Calculated properties

| Crystal | Symmetry | Case | experiment | Method | Remark | Result |
|---|---|---|---|---|---|---|
| Ga5AlP6 | Cm, no. 8 | -2% biaxial strain in the (001) plane | - | DFT (PBEsol) | - | longest Ga bond length in the first coordination shell 2.351 Å; out-of-plane strain ε⊥ for the (001) orientation 0.996 % |
| ordered PbHf0.5Ti0.5O3 | Pmm2, no. 25 | -1% biaxial strain in the (001) plane | - | DFT (PBE) | - | E_strain 1.341 meV/atom; average of the two in-plane principal stresses (tension taken as positive) -1.413 GPa |
| InAl2P3 | P3m1, no. 156 | +2% uniaxial strain along [1-100] | - | GW (G₀W₀@PBE) | - | calculated min. direct gap 2.292 eV |
| Cu2ZnSnSe4 | Fmm2 | - | Cu2ZnSnSe4 (I-42m): volume 22.93 Å³/atom (diffraction) | DFT-LDA | - | mean atomic volume 22 Å³ per atom |
| Y2ScAlO6 | P-6m2, no. 187 | - | - | GW (G₀W₀@PBE) | - | calculated energy gap 5.5 eV |
| CsAuCuBr3 | Ama2, no. 40 | - | - | DFT (PBE) | - | calculated min. direct gap 1.052 eV |
| Zr5Al2C3 | R-3m, no. 166 | - | - | PET-OMat-S (machine-learned potential) | - | elastic stiffness constant C44 86.94 GPa |
| ZnSn3O4 | P4mm, no. 99 | on the lattice of CdSn3O4 | - | DFT-LDA | - | calculated energy gap 1.2 eV |
| Ni (nickel) | - | no spin | - | DFT-LDA | doubtful | density of states N(E) averaged over approximately EF ± 0.4 eV 2.112 states/eV per atom |
| LaNbO4 (lanthanum orthoniobate) | P-4m2, no. 115 | on the lattice of LuNbO4 | - | DFT (PBEsol) | - | harmonic average of the effective mass of holes over crystal directions 1.076 m0 |
| Ga2NP | P-4m2, no. 115 | -3.6% uniaxial strain along [100] | - | optB88-vdW | - | E_strain 12.47 meV/atom; axial stress under uniaxial loading (tensile positive) -7.051 GPa |
| TiNbCo6 | P4/mmm, no. 123 | -1.5% biaxial strain in the (001) plane | - | PET-OMat-S (machine-learned potential) | - | mean atomic volume 12 Å³ per atom |
| ZrS2 | Fm-3m | - | ZrS2 (hexagonal, P-3m1): formation enthalpy -577.4 kJ/mol (298 K) | DFT-LDA | doubtful: it includes the strain energy of another functional's geometry | formation energy from the elements -1.5 eV atom⁻¹ |
| chalcopyrite BeSiN2 | I-42d | -0.8% uniaxial strain along [001] | unstrained BeSiN2 (Pna21): volume 8.36 Å³/atom (diffraction) | DFT (PBEsol) | - | mean atomic volume 8 Å³ per atom |
| Ba2SrTi2SnO9 | Cmmm | - | - | PBE+rVV10L | doubtful: it includes the strain energy of another functional's geometry | formation energy from the elements -2.9 eV atom⁻¹ |
| Mn3Co3Al2N2 | Pmmm, no. 47 | - | - | MACE-MPA-0 (machine-learned potential) | - | mean atomic volume 11 Å³ per atom |
| LuCoFeO4 | R3m, no. 160 | - | - | PET-OMat-S (machine-learned potential) | - | mean atomic volume 12 Å³ per atom |
| Ga2AlSb3 | P3m1, no. 156 | -1% biaxial strain in the (10-10) plane | - | DFT (PBEsol) | without LO-TO splitting | highest Γ-point phonon frequency 330 cm^-1 |
| SnSeO4 | Pnma | - | - | MACE-MPA-0 (machine-learned potential) | - | bulk elastic modulus 20 GPa |
| ordered Si0.5Ge0.5 | P-6m2, no. 187 | -1.5% biaxial strain in the (10-10) plane | - | Tersoff (force field) | - | E_strain 5.735 meV/atom; average of the two in-plane principal stresses (tension taken as positive) -2.934 GPa |
| HfWN2 | P-3m1, no. 164 | - | - | SevenNet-l3i5 (machine-learned potential) | - | min. optical phonon freq. at Γ (imag. as negative) 60.17 cm^-1 |
| ordered Sn0.125Si0.875C | R3m, no. 160 | - | - | DFT (PBEsol) | - | formation energy from the elements -0.1 eV atom⁻¹ |
| Fe4Co | Fmmm, no. 69 | +2% biaxial strain in the (001) plane, other dimensions held | - | DFT (PBEsol) | - | electron spin polarization in an energy window around EF -5.60 %; maximum local spin moment 2.556 Bohr magnetons; average of the two in-plane principal stresses (tension taken as positive) 8.098 GPa |
| Ca2AsCl | P3m1 | +1.5% biaxial strain in the (0001) plane | - | HSE06@PBE | - | calculated min. direct gap 2.456 eV |